{"compound": "orthorhombic TaHf2Ge6(001) surface", "space_group": "#21", "system": "13.8 Å slab", "method": "HSE03", "calculated Eg [eV]": 0.00}
{"compound": "triclinic InLiCa10", "space_group": "#2", "method": "r²SCAN", "alloy formation enthalpy from the C2/m parent compounds Ca5In and Ca5Li [meV atom⁻¹]": -1.872}
{"compound": "monoclinic Ag5Pt", "space_group": "#12", "method": "GGA-PBEsol", "D(E) averaged from about 0.4 eV below to about 0.4 eV above EF [states/eV per atom]": 0.326}
{"compound": "Y6ScGaN8", "space_group": "R-3m", "method": "DSH", "calculated largest Eg near the Fermi energy [eV]": 1.376, "calculated energy separation between the highest filled and lowest empty states [eV]": 1.376}
{"compound": "tetragonal GaNaO2", "space_group": "#122", "method": "SevenNet-0 (machine-learned potential)", "volume per atom [Å³ per atom]": 13.5, "observed": "GaNaO2 (Pna21): volume 13.12 Å³/atom (diffraction)"}
{"compound": "rhombohedral Ca3SrBa4Te8", "space_group": "#166", "method": "TM", "directional harmonic mean hole mass ⟨1/mh*⟩⁻¹ [m_e]": 0.390}
{"compound": "monoclinic AlNi5Pt6(100) surface", "space_group": "#12", "system": "6.5 Å slab", "method": "GGA-PBEsol", "D(E) averaged from about 0.2 eV below to about 0.2 eV above EF [states/eV per atom]": 1.359, "spin polarization near EF [%]": -58.84, "maximum site-projected spin moment [Bohr magnetons]": 0.794}
{"compound": "tetragonal Al2CoS4", "space_group": "#141", "system": "As substituting for S (As_S), 1 in every 16 substituted", "method": "CAM-B3LYP", "remark": "not the ground state", "calculated largest Eg near the Fermi energy [eV]": 0.972, "calculated energy separation between the highest filled and lowest empty states [eV]": 0.000, "total spin magnetic moment of the cell [Bohr magnetons]": 11, "maximum site-projected spin moment [Bohr magnetons]": 2.567}
{"compound": "Zr3Co2PdAl3", "space_group": "P-62m", "system": "(10-10) surface, 6.0 Å film", "method": "GGA-PBEsol", "E_surf [J/m²]": 2.33}
{"compound": "β-WB(100) surface", "space_group": "#63", "system": "6.3 Å slab", "method": "HSE", "remark": "doubtful: it includes the strain energy of another functional's geometry", "E_surf [J/m²]": 4.02}
{"compound": "monoclinic V3BaO8", "space_group": "#11", "system": "Pd substituting for vanadium (Pd_V) (site 3 of 3), 1 in every 12 substituted", "method": "GGA-PBEsol", "remark": "doubtful: the cell isn't fully relaxed", "calculated largest Eg near the Fermi energy [eV]": 0.639, "calculated energy separation between the highest filled and lowest empty states [eV]": 0.000}
{"compound": "TaCoAl2", "space_group": "P4/mmm", "system": "neutral Co vacancy, 32-atom cell", "method": "MS1", "D(E) averaged from about 0.4 eV below to about 0.4 eV above EF [states/eV per atom]": 0.396}
{"compound": "Mn2RuC6N6", "space_group": "P-31m", "system": "neutral N vacancy, 30-atom cell", "method": "GW (G0W0@HSE06)", "remark": "doubtful", "calculated largest Eg near the Fermi energy [eV]": 3.408, "calculated energy separation between the highest filled and lowest empty states [eV]": 3.408}
{"compound": "rhombohedral VLiRb2Cl6", "space_group": "#166", "system": "Tl substituting for Rb (Tl_Rb) (site 1 of 2), 1 in every 8 substituted", "method": "r²SCAN", "spin polarization near EF [%]": 100, "total spin magnetic moment of the cell [Bohr magnetons]": 8, "maximum site-projected spin moment [Bohr magnetons]": 1.842}
{"compound": "hexagonal GaCuMn(10-10) surface", "space_group": "#189", "system": "8.1 Å slab", "method": "GGA-PBEsol", "WF [eV]": 4.64}
{"compound": "Pt12Si3Ge", "space_group": "P-42m", "method": "GGA-PBEsol", "volume per atom [Å³ per atom]": 14.6}